[HSE06] Cd3 Te5 Zn2 in R3m, uniaxially strained by +3% along [11-20]: computed minimum direct energy gap = 1.491 eV, energy difference ΔE with respect to the unstrained lattice = 4.155 meV per atom, stress along the uniaxial loading direction (positive for tension) = 1.344 GPa; vs expt.: Zn0.40Cd0.60Te (alloy, F-43m): band gap = 1.84 eV (film, 4.5 K, exciton photoluminescence plus binding energy)